Computed values

Formula	Space group	Case	observed	Method	Result
La5P4Sb	C2/m	neutral P vacancy (site 1 of 2), 30-atom cell	-	r2SCAN	mean outward shift of the defect site's first shell of neighbours 0.131 Å; largest shift of a host atom 0.175 Å
Hf2Pd2Cu2InGa	P-4m2	neutral In-on-Ga antisite, 32-atom cell, from the pure elements	-	PBEsol	defect formation energy 0.24 eV
C15 NbCo2	Fd-3m	-	-	r2SCAN+SOC	density of states within about 0.4 eV of the Fermi level 1.434 states/eV per atom
Ge4SSe3	P2_1/m	2D slab, 1 layer	-	GW (G0W0 from r2SCAN)	calculated smallest direct gap 2.283 eV
CuNbTe2	P2_1/m	-	-	HISS	density of states within about 0.2 eV of the Fermi level 0.218 states/eV per atom
AlGaTi4N2 (11-20) surface	P-6m2	5.9 Å film	-	HSE06	work function 3.15 eV
Mg3Pb4S3Se4	R3m	-	-	PBEsol	energy of formation -0.85 eV/atom
Pt	-	-	volume = 15.08 Å³/atom (diffraction)	MEAM (force field)	volume 15.0 Å³/atom